DFT results

cubic Y₃ScMg₄ (Im3̄m); PET-OMat-S (machine-learned potential); mean atomic volume 26 Å³ per atom
orthorhombic La₃ReO₈ (Cmcm), +1% uniaxial deformation along [100]; MACE-MPA-0+D3(BJ) (machine-learned potential); mean atomic volume 14 Å³ per atom; vs experimental value: unstrained La3ReO8 (P21/m): volume 13.90 Å³/atom (diffraction)
Ga6InAs3Sb4 (R3m); GGA-PBE; mean atomic volume 28 Å³ per atom
monoclinic CoNiSi₄ (C2/m); GGA-PBEsol; mean atomic volume 13 Å³ per atom
tetragonal ZrSiS (P4/nmm), under biaxial strain of +1% in the (001) plane; MACE-MPA-0 (machine-learned potential); mean atomic volume 17 Å³ per atom; vs experimental value: unstrained ZrSiS (P4/nmm): volume 16.86 Å³/atom (diffraction)
rhombohedral MgCu₄O₅ (R3m); GGA-PBE; mean atomic volume 12 Å³ per atom
tetragonal TiYAl₂O₆ (P4/mmm); GGA-PBEsol; mean atomic volume 10 Å³ per atom
orthorhombic TiMoN (Cmmm); GGA-PBE; mean atomic volume 12 Å³ per atom
tetragonal Ca₄SnAs (I4mm); GGA-PBEsol; mean atomic volume 29 Å³ per atom
B1 LiCl; GGA-PBE; mean atomic volume 17 Å³ per atom; vs experimental value: volume 17.00 Å³/atom (diffraction)
α-Ga2O3 (R-3c); GGA-PBEsol; mean atomic volume 10 Å³ per atom; vs experimental value: Ga2O3 (C2/m): volume 10.44 Å³/atom (273 K, diffraction)
monoclinic TaW₅Mo₂ (Pm); GGA-PBEsol; mean atomic volume 16 Å³ per atom